formula & space group & case & experiment & functional & atomic volume [Å^3/atom] \\
\hline
CGeSi & Imm2 & -1.5% uniaxial strain along [100] & - & PET-OMAD-S (machine-learned potential) & 14.0 \\
Ag$_2$CdSSnTe$_3$ & Cm & -2% uniaxial strain along [010] & - & r2SCAN & 31.1 \\
CaGeN & P4/nmm & +2% uniaxial strain along [001] & - & r2SCAN & 16.1 \\
AuCuIn & Imma & - & - & OFR2 & 18.8 \\
Fr1 I3 Mg1 & P6$_3$/mmc, no. 194 & - & - & optB88-vdW & 41.1 \\
Ag2Al2SSe3 & C2 & - & - & r2SCAN & 23.7 \\
Pt$_2$ScSn & P4/mmm & - & Pt2ScSn (Fm-3m): volume 17.28 Å³/atom (diffraction) & AM05 & 17.4 \\
strontium monogermanide & P2$_1$/m & - & SrGe (Cmcm): volume 28.46 Å³/atom (diffraction) & MACE-MPA-0 (machine-learned potential) & 29.2 \\